Q: What does PET-OMat-S (machine-learned potential) give for MnP-type NiSi (space group Pnma)?
A: The mean atomic volume is 12 Å3/atom.
Experimentally, it has a volume of 12.10 Å³/atom (diffraction).

Task: estimate the rVV10 result for rhombohedral GeSb2Se2Te2 (space group R3m, #160).
Answer: heat of formation -0.2 eV per atom